Calculated properties

- monoclinic AlNbO₄ (C2/m, monoclinic): PBEsol unit cell dimension a 12.16 Å, b 3.769 Å, c-axis lattice parameter 6.475 Å, density 4.322 g/cc, mean nearest-neighbour distance 1.863 Å, conventional-cell β 107.8 deg; vs measured: a = 12.156, b = 3.735, c = 6.489 Å (X-ray powder diffraction, on the paper's own axes)
- ScGaAl2N4 (Cm): PBE unit cell dimension a 11.86 Å, b 3.244 Å, c-axis lattice parameter 5.619 Å, density 3.919 g/cc, mean nearest-neighbour distance 1.934 Å, conventional-cell β 118.3 deg
- Al₂AsGa₂N₃ (Cm, monoclinic), Pb atom occupying a Ga lattice site (Pb_Ga) (3-fold site), with 25% lead: LDA unit cell dimension a 12.64 Å, b 3.291 Å, c-axis lattice parameter 5.828 Å, average nearest-neighbor distance at the 3-coordinate dopant site 2.351 Å, volume change per atom 5.253 %
- MoSSeTe₂W (P1, triclinic): r2SCAN+D3(BJ) unit cell dimension a 3.379 Å, b 5.818 Å, c-axis lattice parameter 14.19 Å
- SiO2 (C2), As substituting for O (site 3 of 5), 1 in 16: PBEsol unit cell dimension a 7.587 Å, b 12.12 Å, c-axis lattice parameter 5.040 Å, average nearest-neighbor distance at the 2-coordinate dopant site 2.339 Å, volume change per atom 0.235 %
- Ga₃N₈Nb₃ (Pm, monoclinic), Zn atom occupying a Ga lattice site (Zn_Ga) (site 2 of 3), sublattice concentration 1/6: PBE unit cell dimension a 8.192 Å, b 3.356 Å, c-axis lattice parameter 8.177 Å, average nearest-neighbor distance at the 4-coordinate dopant site 2.053 Å, volume change per atom 0.000 %
- Al₄AsP₃ (Cm, monoclinic): PBEsol unit cell dimension a 12.96 Å, b 3.909 Å, c-axis lattice parameter 6.768 Å, density 2.712 g/cc, mean nearest-neighbour distance 2.379 Å, conventional-cell β 100.0 deg
- KLiSnN2 (P-4m2): r2SCAN unit cell dimension a 3.701 Å, c-axis lattice parameter 6.256 Å
- GeSi₈Sn (R3m, rhombohedral): PBE unit cell dimension a 3.971 Å, c-axis lattice parameter 48.71 Å
- AlInGa2P4 (I-42m): PBEsol unit cell dimension a 5.548 Å, c-axis lattice parameter 11.13 Å
- CuO (P4₂/mmc, tetragonal), N atom occupying an O lattice site (N_O), sublattice concentration 1/16: PBE unit cell dimension a 2.946 Å, c-axis lattice parameter 5.141 Å, average nearest-neighbor distance at the 4-coordinate dopant site 1.914 Å, volume change per atom -0.384 %
- C₈Si₇Sn (R3m, rhombohedral), Ga atom occupying a Si lattice site (Ga_Si) (site 5 of 7), with 14.3% gallium: PBE unit cell dimension a 3.167 Å, c-axis lattice parameter 63.31 Å, average nearest-neighbor distance at the 4-coordinate dopant site 2.007 Å, volume change per atom 2.426 %
- Cd₄S₃Se (P4̄3m, cubic), Fe atom occupying a Cd lattice site (Fe_Cd), sublattice concentration 1/16: PBEsol unit cell dimension a 5.849 Å, average nearest-neighbor distance at the 4-coordinate dopant site 2.341 Å, volume change per atom -1.611 %
- marcasite-type NiSb₂: PBE unit cell dimension a 5.228 Å, b 6.375 Å, c-axis lattice parameter 3.887 Å; vs measured: a = 5.17, b = 6.31, c = 3.83 Å (on the paper's own axes)
- Hf₃N₂O₃ (Cmcm, orthorhombic): PBEsol unit cell dimension a 4.022 Å, b 10.48 Å, c-axis lattice parameter 10.49 Å, density 9.186 g/cc, mean nearest-neighbour distance 2.083 Å, average nearest-neighbor distance around Hf (CN = 6) 2.131 Å
- Ti3CrN4 (Pm-3m), Cl substituting for N (next to 6 Ti), 6.25% Cl: PBEsol unit cell dimension a 4.236 Å, average nearest-neighbor distance at the 6-coordinate dopant site 2.335 Å, volume change per atom 4.387 %
- TiW₆ (C2/m, monoclinic): PBEsol unit cell dimension a 18.04 Å, b 4.448 Å, c-axis lattice parameter 2.744 Å, density 17.45 g/cc, mean nearest-neighbour distance 2.705 Å, conventional-cell β 96.03 deg
- CuAl2-type NiTa₂: PBE unit cell dimension a 6.231 Å, c-axis lattice parameter 4.864 Å, density 14.79 g/cc, mean nearest-neighbour distance 2.572 Å, shortest nearest-neighbor distance 2.432 Å; vs measured: a = 6.216, c = 4.872 Å (diffraction)
- Ge₃Ni₂Pd₂Si (Pm, monoclinic), Mn atom occupying a Ni lattice site (Mn_Ni) (next to 4 Ge, 4 Pd and 2 Si), 25% Mn-doped, at a (001) biaxial strain of +3% (ordered structure's axes): PBEsol unit cell dimension a 5.649 Å, b 3.590 Å, c-axis lattice parameter 5.797 Å, average nearest-neighbor distance at the 10-coordinate dopant site 2.651 Å, volume change per atom 0.868 %
- beta-CrO₄P, Sn atom occupying a P lattice site (Sn_P), with 25% tin: r2SCAN (remark: not the ground state) unit cell dimension a 5.292 Å, b 7.974 Å, c-axis lattice parameter 6.111 Å, average nearest-neighbor distance at the 4-coordinate dopant site 1.915 Å, volume change per atom 4.394 %
- MnO₂ (P4₂nm, tetragonal): PBE unit cell dimension a 4.434 Å, c-axis lattice parameter 2.865 Å
- HfN₄NbTi₂ (C2/m, monoclinic): PBEsol unit cell dimension a 10.13 Å, b 3.051 Å, c-axis lattice parameter 5.340 Å, density 8.645 g/cc, mean nearest-neighbour distance 2.117 Å, conventional-cell β 100.2 deg
- Ga₄Ti₅ (P6₃/mcm, hexagonal): r2SCAN unit cell dimension a 7.823 Å, c-axis lattice parameter 5.396 Å; vs measured: a = 7.861, c = 5.452 Å (Ga4Ti5 type)
- AuPdSn₈, (010) film, thickness ≈ 12 Å, indices referred to the ordered cell: PBE unit cell dimension a 6.551 Å, b 6.636 Å, mean nearest-neighbour distance 2.813 Å, z_max − z_min of the atomic positions 8.681 Å